At the DD-r2SCANH with spin-orbit coupling level, Na4CuSc2In3ZrS12 (space group P21/m, #11) shows a theoretical band gap of 2.20 eV.
At the r2SCAN+rVV10 level, YCdAsSe(01-13) (space group P3m1, #156) shows a surface energy of 0.71 J/m².
According to r²SCAN, Hf2Nb5C5 (space group P-1, #2) has a volume of 13.3 Å³ per atom.
Experiment gives TlInSe2 (I4/mcm) a volume of 27.90 Å³/atom (diffraction). According to r2SCAN+rVV10, thallium indium diselenide (space group R-3m, #166) has a volume of 26.8 Å³ per atom.
At the r²SCAN level, ScZrMnAl2Si (space group Cmc21, #36) shows a density of 4.51 g/cm³, an energy above competing phases of 94 meV/atom, a cohesive energy of 4.69 eV/atom and a states at Fermi level of 0.49 per eV per atom.
At the r²SCAN level, Y5ZrN6 (space group P63/mmc, #194) (remark: the magnetic order is undecided) shows a largest atomic moment of 0.20 μB, a magnetisation of 0.00 T, a size of the spin polarisation at Fermi level of 0.00 % and a lead of parallel spins over the best other order of -1 meV per magnetic atom.
According to r2SCAN+U+rVV10, Ti2GeMo(PO4)6 (space group R3, #146) has an energy of formation of -2.48 eV per atom.
At the r²SCAN level, KNbTeO6 (space group P41, #76) shows a density of 4.34 g/cm³, an energy above competing phases of -63 meV/atom and a cohesive energy of 4.99 eV/atom.
At the HSE level, Ge9N10 (space group P63/m, #176) shows a theoretical band gap of 3.16 eV.
According to r2SCAN+rVV10, Li2HgBr4 (space group Fd-3m, #227) has a shear modulus of 8 GPa and a Young's modulus of 21 GPa.
According to the learned potential PET-MAD (at r2SCAN+rVV10's structures), Mg4W3Mo2N10H2 (space group P63/mmc, #194) has a formation energy by a learned potential of -0.938 eV per atom, a height above the mixture of other formulas by a learned potential of 0.0 meV per atom and a pressure by a learned potential at DFT's cell of 1.8 GPa.
According to r²SCAN, Ni3Ga2Si4(031) (space group Immm, #71) (no spin) has a surface energy of 1.34 J/m².
At the r2SCAN+rVV10 level, Ca3TeSe2(01-13) (space group P-3m1, #164) shows a surface energy of 0.68 J/m².
According to r²SCAN, SnSi9(110) (space group I-4, #82) has a surface energy of 1.42 J/m².
According to r²SCAN, Ti2Ni3Pd3 (space group P63/mmc, #194) has a volume of 13.2 Å³ per atom.
At the r²SCAN level, Fe2HfAl (space group Fm-3m, #225) shows an energy of formation of -0.18 eV per atom.